DFT results

With r²SCAN, we obtain for HfVGa in Imma a unit cell dimension a of 5.005 Å, a lattice parameter b of 5.264 Å, a cell parameter along the c axis of 7.470 Å, a volumetric mass density of 10.10 g cm⁻³ and a mean NN distance of 2.687 Å.
With rigid-ion Morse (force field), we obtain for BaCa4O5 in C2/m (remark: without LO-TO splitting) a top zone-centre optical mode of 534 1/cm.
Calculations on AgCuAl2 in P63mc with MACE-MPA-0 (machine-learned potential) yield an arithmetic mean of the Voigt and Reuss shear moduli of 16.10 GPa, a polycrystalline Young's modulus (Hill) of 45.61 GPa, an elastic stiffness c11 of 120.6 GPa, an elastic stiffness c12 of 104.5 GPa, an elastic stiffness c13 of 54.32 GPa and an elastic stiffness c33 of 153.4 GPa.
Calculations on Sr2ThAg2S5 in C2/m with SG4 (remark: without LO-TO splitting) yield a top zone-centre optical mode of 306 1/cm.
With GGA-PBEsol, we obtain for Y6AlGaSe4 in C2/m (+0.5% biaxial strain parallel to (001)) (remark: without LO-TO splitting) a top zone-centre optical mode of 296 1/cm.
With r²SCAN, we obtain for Ag3AuSe2 in R-3c an atomic volume of 21.9 A^3/atom. Experiment gives Ag3AuSe2 (I4132) a volume of 20.52 Å³/atom (diffraction).
With WC, we obtain for FeIn2Si in P63/mmc a magnetic moment per atom of 0.23 μ_B/atom.
With mBJ, we obtain for CaZn3O4 in R-3m a conduction-band effective mass of 0.37 m_e.
Calculations on CoRh2Ir in I-4m2 with AM05 yield a calculated band gap of 0.00 eV.
With HSE, we obtain for InPd2Cu in Fm-3m (remark: without LO-TO splitting) a top zone-centre optical mode of 182 1/cm.
Calculations on LaAlF6 in Fm-3m with DD-r2SCANH yield a calculated min. direct gap of 13.09 eV.
With GGA-PBEsol, we obtain for K2Li2ThO4 in C2/m (-2.25% biaxial strain in the (001) plane, other dimensions held) an E_strained − E_unstrained of 7.465 meV per atom and a mean in-plane stress (negative in compression) of -3.533 GPa.
With RS-DDH, we obtain for WMo2STe3Se2 in Cm (+3% biaxial strain in the (001) plane, other dimensions held) a calculated min. direct gap of 1.418 eV.
Calculations on NiWO4 in P2/c (-2% biaxial strain in the (001) plane) with GGA-PBEsol (remark: not the ground state) yield an atomic volume of 10.1 A^3/atom. In the lab, unstrained NiWO4 (P2/c) shows a volume of 10.65 Å³/atom (diffraction).
Calculations on KNaTeBr6 in P312 with GGA-PBEsol yield an average ε_∞ of 3.539, a long-wavelength index of refraction (isotropic average) of 1.881 and an optical birefringence (extraordinary minus ordinary) of -0.067.
Calculations on La2CdSi in Fm-3m with r²SCAN yield an atomic volume of 27.6 A^3/atom.